DFT results

In3P2As (I-4m2) was studied in WC, where its ΔHf equals -0.2 eV per atom.
Within PBE+U, F5KNiRb2 (P4/mbm) is found to have a ΔHf of -2.6 eV per atom.
Within GGA-PBE, HgLi2Sn (F-43m) (remark: doubtful: it includes the strain energy of another functional's geometry) is found to have a ΔHf of -0.3 eV per atom.
Within r²SCAN, PtPdZn2 (Pmmm) (remark: doubtful: it includes the strain energy of another functional's geometry) is found to have a ΔHf of -0.6 eV per atom.
Ba2Hf3O9Sr (Cmmm) was studied in PW91 (remark: doubtful: it includes the strain energy of another functional's geometry), where its ΔHf equals -3.4 eV per atom.
orthorhombic perovskite rubidium niobate was studied in MACE-MPA-0 (machine-learned potential), where its ΔHf equals -2.5 eV per atom.
erniggliite (As2S6SnTl2) was studied in GGA-PBE, where its ΔHf equals -0.3 eV per atom.
rutile HfO2 (P42/mnm) was studied in GGA-PBE (remark: doubtful: it includes the strain energy of another functional's geometry), where its ΔHf equals -3.5 eV per atom. Experiment gives HfO2 (phase not stated) a formation enthalpy of -1147.7 kJ/mol.
Within MS2, ordered CdSe0.5Te0.5 (R3m) is found to have a ΔHf of -0.5 eV per atom.
InGa2AsSb2 (I-4m2) was studied in DFT-LDA, where its ΔHf equals -0.1 eV per atom.
HgNd2O6Sn (P4/mmm) was studied in MACE-MPA-0 (machine-learned potential), where its ΔHf equals -1.8 eV per atom.
Within DFT-LDA, AuBi (P3m1) (remark: doubtful: it includes the strain energy of another functional's geometry) is found to have a ΔHf of 0.2 eV per atom.
Within PET-MAD-S 1.6 (machine-learned potential), C15 LaPt2 is found to have a ΔHf of -1.1 eV per atom.
AlYLu2O6 (R32) was studied in TPSS (remark: doubtful: it includes the strain energy of another functional's geometry), where its ΔHf equals -3.3 eV per atom.
NSiTaW (Pmm2) was studied in r2SCAN+rVV10 (remark: doubtful: it includes the strain energy of another functional's geometry), where its ΔHf equals -0.3 eV per atom.
Within GGA-PBE, fergusonite yttrium niobate is found to have a ΔHf of -3.2 eV per atom.
Within GGA-PBE, 2H-Si0.5Ge0.5 is found to have a ΔHf of 0.1 eV per atom.
Within GGA-PBE, FePt3 (C2/m) is found to have a ΔHf of -0.1 eV per atom. Measurements on FePt3 (Pm-3m) find a formation enthalpy of -82.78 kJ/mol (high-temperature direct synthesis calorimetry).
AlAs2CaNa (Pmmm) was studied in GGA-PBE, where its ΔHf equals -0.1 eV per atom.
CPbSnV (P3m1) was studied in PET-MAD-S 1.6 (machine-learned potential) (remark: doubtful: it includes the strain energy of another functional's geometry), where its ΔHf equals 0.3 eV per atom.
AgInSTe (C2) (atomic ordering with C2 symmetry) was studied in GGA-PBE, where its ΔHf equals -0.3 eV per atom.
Within SCAN, VOF3 (P21/c) (remark: doubtful: it includes the strain energy of another functional's geometry) is found to have a ΔHf of -2.8 eV per atom.
Within PBE+U, EuPtAl9 (P63/mmc) is found to have a ΔHf of -0.4 eV per atom.
Pb2NbTiO6 (R3m) was studied in r2SCAN+rVV10 (remark: doubtful: it includes the strain energy of another functional's geometry), where its ΔHf equals -2.4 eV per atom.
AgLi3Se2 (R-3m) was studied in PET-MAD-S 1.6 (machine-learned potential), where its ΔHf equals -0.9 eV per atom.
Within GGA-PBE, AsBeLi (P4/nmm) is found to have a ΔHf of -0.5 eV per atom.
HfO4Sn (I4_1/a) was studied in r²SCAN, where its ΔHf equals -2.8 eV per atom.
GeHfSi (C2/c) was studied in GGA-PBEsol, where its ΔHf equals -0.6 eV per atom.
Within GGA-PBEsol, Pb3Hf2SnO9 (Cm) is found to have a ΔHf of -2.3 eV per atom.
ordered NiGe0.25Si0.75 (R3) was studied in GGA-PBEsol, where its ΔHf equals -0.4 eV per atom.
aluminum diboride (P6/mmm) was studied in DFT-LDA, where its ΔHf equals -0.1 eV per atom. In the lab, it shows a formation enthalpy of -66.94 kJ/mol (298 K).
CoH6ScV2 (Amm2) was studied in DFT-LDA, where its ΔHf equals -0.3 eV per atom.